At the PBEsol level, HfTi3C4 [P4/mmm] (remark: without LO-TO splitting) shows an ω_max(Γ) of 696 cm^-1.

At the PBEsol level, NbMo2Pt [P42/mmc] shows an enthalpy of formation of -0.22 eV atom⁻¹.

When TaNi3 (I4/mmm) is measured, the volume is 12.26 Å³/atom (diffraction). At the r2SCAN level, tetragonal TaNi3 shows a cell volume per atom of 12.0 A^3/atom.

According to HSEsol, ordered Mg0.5Hg0.5S [P-4m2] has a theoretical Eg of 2.05 eV.